Computed values

trigonal LiYSe₂ (P3̄m1)
functional: DFT (PBEsol)
total (electronic + ionic) dielectric constant: 19.3

K2O (Pnma)
functional: r2SCAN meta-GGA
total (electronic + ionic) dielectric constant: 11.0
experiment: K2O (Fm-3m): static permittivity = 16 (at 450 MHz)

trigonal Cs₂CoS₂F (P3̄m1), +2.25% uniaxial strain along [0001]
functional: r2SCAN meta-GGA
total (electronic + ionic) dielectric constant: 11.1

monoclinic ordered K₀.₅Na₀.₅ZrO₃ (Cm)
functional: r²SCAN+D3(BJ)
total (electronic + ionic) dielectric constant: 13.9

tetragonal Al₂Se₂Te (I4₁md)
functional: DFT (PBEsol)
total (electronic + ionic) dielectric constant: 8.7

tetragonal perovskite SrHfO₃, +3% biaxial strain in the (100) plane
functional: r2SCAN meta-GGA
total (electronic + ionic) dielectric constant: 47.5
experiment: unstrained SrHfO3 (orthorhombic perovskite, Pnma): static permittivity = 26.2 (300 K, parallel-plate capacitance)

Sr2MgMoO6 (Fm-3m)
functional: DFT (PBEsol)
total (electronic + ionic) dielectric constant: 37.4

tetragonal ordered Hg₀.₅Zn₀.₅C₂N₂S₂ (I4̄)
functional: r2SCAN meta-GGA
total (electronic + ionic) dielectric constant: 5.4

rhombohedral MgCN₂ (R3̄m), +2% biaxial strain in the (0001) plane
functional: r2SCAN meta-GGA
total (electronic + ionic) dielectric constant: 8.5

orthorhombic ordered In₀.₄Ga₀.₄Al₀.₂P (Imm2)
functional: DFT (PBEsol)
total (electronic + ionic) dielectric constant: 12.8

orthorhombic KCaClBr₂ (Cmcm)
functional: DFT (PBEsol)
total (electronic + ionic) dielectric constant: 6.6

monoclinic Ag₃NbS₂TeSe (Cm), +1% biaxial strain in the (001) plane
functional: r2SCAN meta-GGA
total (electronic + ionic) dielectric constant: 5.8

monoclinic Na₂LaScTe₄ (P2/m)
functional: DFT (PBEsol)
remark: doubtful
total (electronic + ionic) dielectric constant: 18.8

Mg5S3SeTe (Imm2), +2.25% shear strain between [100] and [010]
functional: DFT (PBEsol)
total (electronic + ionic) dielectric constant: 7.3

cubic Ba₂SrWO₆ (Fm3̄m)
functional: r²SCAN+D3(BJ)-ATM
total (electronic + ionic) dielectric constant: 80.1

orthorhombic ordered In₀.₂Ga₀.₂Al₀.₆P (Imm2), +1% biaxial strain in the (001) plane, other dimensions held
functional: r2SCAN meta-GGA
total (electronic + ionic) dielectric constant: 10.6